At the PBEsol level, Mn3Al2Ge (Cmmm) shows a density of states within about 0.2 eV of the Fermi energy of 0.564 states/eV per atom, a spin polarization near the Fermi level of -43.46 %, a maximum spin magnetic moment on a single atom of 2.214 μB, a MCA energy (positive for easy-axis anisotropy) of -0.094 meV/atom, a magnetocrystalline anisotropy energy per unit volume (positive values favor an easy axis) of -1.187 MJ/m³ and an orbital moment m$_{orb}$ of the most strongly magnetic element of 0.026 μB. At the SOGGA level, RhTa (Cmmm) shows an E$_{form}$ of -0.4 eV/atom. According to evGW0@r²SCAN, CdNa$_{4}$As$_{2}$ (R-3m) (ε$_{biax}$ = +1.2% in the (0001) plane) has a computed minimum vertical band gap of 1.569 eV. At the AM05 level, NiRb$_{2}$F$_{4}$ (I4/mmm) (parallel spins) shows a magnetization M of 0.3 μB/atom. At the HSE06 level, AuCu$_{5}$Co$_{4}$Hf$_{6}$ (Amm2) shows a volume per atom of 16 Å3/atom. At the LDA level, Ir$_{2}$Mo (P6/mmm) (with the lattice vectors of MoNi$_{2}$) shows a density of states within about 0.2 eV of the Fermi energy of 0.683 states/eV per atom. At the PET-OMat-S (machine-learned potential) level, Ni$_{3}$CoZr$_{2}$Ge$_{3}$ (Amm2) shows a volume per atom of 14 Å3/atom. At the HSE06 level, β-AlPt shows a computed E$_{g}$ of 0.0 eV. In the lab, AlPt (P213) shows a band gap of 0 eV (a metal, no gap). At the LDA level, C$_{5}$RuSe$_{5}$ (C2/c) shows a computed minimum vertical band gap of 1.276 eV. At the r²SCAN+D3(BJ) level, Sn$_{3}$TaSSe$_{7}$ (P3m1) shows a C$_{33}$ of 32.85 GPa, a C$_{44}$ of 9.94 GPa and a Poisson's ratio (Hill) of 0.243. At the r²SCAN+SOC level, BiCsSSe (R3m) (ε$_{biax}$ = -1.6% in the (0001) plane) shows a computed minimum vertical band gap of 1.388 eV. At the PBEsol level, Mn3Ge (Pm-3m) (+3% uniaxial strain along [001]) shows a density of states within about 0.2 eV of the Fermi energy of 1.111 states/eV per atom, an average Fermi velocity of 1.917 10⁵ m/s, a spin polarization near the Fermi level of 56.29 %, a maximum spin magnetic moment on a single atom of 1.713 μB, a MCA energy (positive for easy-axis anisotropy) of -0.058 meV/atom and a magnetocrystalline anisotropy energy per unit volume (positive values favor an easy axis) of -0.794 MJ/m³. Experiment gives unstrained Mn3Ge (D0_19, P63/mmc) an ordered moment of 2.4 μB (for Mn, 77 K, composition Mn3.4Ge). Experiment gives unstrained Mn3Ge (D0_22, I4/mmm) a magnetic anisotropy constant of 0.91 MJ/m³ (298 K). At the r2SCAN level, MoAu3Te4 (P-43m) (on the lattice of MoCu3Te4) shows a density of states within about 0.2 eV of the Fermi energy of 0.288 states/eV per atom, a spin polarization near the Fermi level of 97.07 % and a maximum spin magnetic moment on a single atom of 1.067 μB. At the r2SCAN level, RbBiV2O6 (I-42m) shows a unit-cell edge length a of 5.447 Å, a c of 7.787 Å, a crystal density of 7.078 g/cm^3 and a mean NN distance of 2.070 Å. At the PBEsol level, CaCuAuGeS4 (C2) shows a computed E$_{g}$ of 0.4 eV. According to PBEsol, Hg$_{2}$Cd$_{5}$Te$_{7}$ (R3m) has a volume per atom of 34 Å3/atom.